Calculated properties

With hybrid DFT (HSE06), we obtain for wurtzite-stannite Cu2ZnGeS4 (uniaxial strain ∥ [010]: +0.8%) a calculated band gap E_g of 1.84 eV. Experiment gives unstrained Cu2ZnGeS4 (orthorhombic, Pmn21) a band gap of 2.2 eV. Calculations on WOCl2 (No. 12) (at 1.5 gigapascals) with hybrid DFT (HSE06) yield a calculated band gap E_g of 0.00 eV. With hybrid DFT (HSE06), we obtain for Zr2TiCN2 (P3m1) a calculated band gap E_g of 0.00 eV. With hybrid DFT (HSE06), we obtain for Ti2NbSn (P42/mmc) a calculated band gap E_g of 0.00 eV. Calculations on X2 phase Y2SiO5 ((010) in-plane biaxial strain of +1%) with DFT (PBEsol) yield a calculated band gap E_g of 4.78 eV. In the lab, unstrained Y2SiO5 (C2/c) shows an optical gap of 6.69 eV (8 K). Calculations on SnCl2F (I4/mmm) with DFT-LDA yield a calculated band gap E_g of 1.32 eV. With WC, we obtain for Hf3Ta5N8 (No. 38) a calculated band gap E_g of 0.00 eV. Calculations on Ti4HfSiN2 (P-6m2) with HSE12s yield a calculated band gap E_g of 0.00 eV. Calculations on Cd2AsN3 (No. 36) (at the lattice parameters of Mg2AsN3) with TASK yield a calculated band gap E_g of 2.05 eV. With DFT (r2SCAN), we obtain for Ta3N5 (No. 63) (uniaxial ε_[100] = +3%, ε_⊥ = 0) a calculated band gap E_g of 1.49 eV. With DFT (r2SCAN), we obtain for Mg3ZnPb2S4Se2 (P1) (-0.75% biaxial strain in the (001) plane) a calculated band gap E_g of 2.14 eV. With hybrid DFT (HSE06), we obtain for Sr3Sn2GeF18 (No. 155) a calculated band gap E_g of 7.96 eV. With hybrid DFT (HSE06), we obtain for Pb2CdSnTe4 (No. 123) (P4mm-ordered, unlike-pair fraction 57%) a calculated band gap E_g of 0.00 eV. With DFT (PBEsol), we obtain for Ru3Ni (Pmm2) (+1.5% biaxial strain in the (001) plane) a calculated band gap E_g of 0.00 eV. Calculations on KBa2O6I (No. 148) (uniaxial strain ∥ [11-20]: +1.6%) with HSE12s (remark: doubtful: the cells may differ in a second way, such as a distortion that only some of them made, so their differences needn't come from the stated change) yield a calculated band gap E_g of 5.10 eV. Calculations on C16H11BrO (No. 14) (at 3 gigapascals) with HISS yield a calculated band gap E_g of 2.66 eV. Calculations on Ta5Ti3 (No. 123) with PBEsol+DMFT yield a calculated band gap E_g of 0.00 eV. With optB88-vdW, we obtain for ZnPbTe2 (No. 123) a calculated band gap E_g of 0.00 eV. With DFT (PBEsol), we obtain for Os2Ni9As (No. 123) a calculated band gap E_g of 0.00 eV. With TASK, we obtain for MgBe3Ge4P8 (C2) a calculated band gap E_g of 1.53 eV. With DFT-LDA, we obtain for Pd8CuAuIn6 (No. 139) a calculated band gap E_g of 0.00 eV. With r2SCAN0, we obtain for beta-CuCNS (No. 186) a calculated band gap E_g of 3.93 eV. Experiment gives CuCNS (P63mc) a band gap of 3.6 eV. With DFT (PBEsol), we obtain for WPd7 (No. 225) a calculated band gap E_g of 0.00 eV. Calculations on inverse Heusler Fe2CoSi (No. 216) ((001) in-plane biaxial strain of +3%) with DFT (r2SCAN) yield a calculated band gap E_g of 0.00 eV. Calculations on NiPtGe2 (No. 11) (at the lattice parameters of CoNiGe2) with DFT (r2SCAN) yield a calculated band gap E_g of 0.00 eV. Calculations on CoIn2 (No. 70) (uniaxial strain ∥ [001]: -1.5%) with HISS yield a calculated band gap E_g of 0.00 eV. Calculations on In2GaBAs4 (No. 121) with hybrid DFT (HSE06) yield a calculated band gap E_g of 0.71 eV. Calculations on Ba3W2O9 (No. 166) (at 3 gigapascals) with hybrid DFT (HSE06) yield a calculated band gap E_g of 4.21 eV. With MS0, we obtain for Cu2ZnSnSTe3 (No. 8) a calculated band gap E_g of 0.00 eV. With hybrid DFT (HSE06), we obtain for NbGe2 (No. 139) ((001) in-plane biaxial strain of +0.75%) a calculated band gap E_g of 0.00 eV. Experiment gives unstrained NbGe2 (CrSi2 type, P6222) a band gap of 0 eV (metallic, no gap). Calculations on YAg2Ga2 (No. 139) with hybrid DFT (HSE06) yield a calculated band gap E_g of 0.00 eV. Calculations on CH3Cl (Cmc21) with TASK yield a calculated band gap E_g of 7.59 eV.